Simulation summary

Ca6AsN2Br3 in C2/m
functional: HSE06 hybrid DFT
computed band gap: 2.91 eV

DySr₂SbO₆ in P2₁/c
functional: HSE06 hybrid DFT
remark: 4f levels left out
computed band gap: 5.70 eV

KNdPdO3 in C2/m
functional: GW (G0W0 from r2SCAN)
remark: 4f levels left out
computed band gap: 2.32 eV

tetragonal Na3PS4 in P-421c
functional: HSE06 hybrid DFT
computed band gap: 3.38 eV
experimental value: band gap = 4.05 eV (powder, UV-vis diffuse reflectance)

PdSiP in C2/m
functional: HSE06 hybrid DFT
computed band gap: 0.00 eV

Sr3Mn2VO9 in P2/c
functional: HSE06 hybrid DFT
computed band gap: 1.27 eV

C₃₂H₂₈CaO₁₄PbS₄ in C2/m
functional: HSE06 hybrid DFT
computed band gap: 3.57 eV

CoGeON in P4/mmm
functional: HSE06 hybrid DFT
computed band gap: 0.00 eV

Nb2Fe2BiSb in Pm
functional: HSE06 hybrid DFT
computed band gap: 1.30 eV

C₇H₄OBr₂ in P2₁/m
functional: r2SCAN+rVV10
computed band gap: 1.90 eV

vanadium dioxyfluoride (VO₂F) in P1
functional: HSE06 hybrid DFT
computed band gap: 3.01 eV

CuCaCl₃ in C2/c
functional: HSE06 hybrid DFT
computed band gap: 4.03 eV

NpMgS₃ in P2₁/m
functional: r2SCAN meta-GGA
computed band gap: 0.36 eV

CuSO₄·5H₂O in P1̄
functional: HSE06 hybrid DFT
computed band gap: 4.57 eV

Sr3U4N9 in R3
functional: r2SCAN meta-GGA
computed band gap: 0.41 eV

In₃Pt₄CaBa₂ in P4̄m2
functional: r2SCAN meta-GGA
computed band gap: 0.00 eV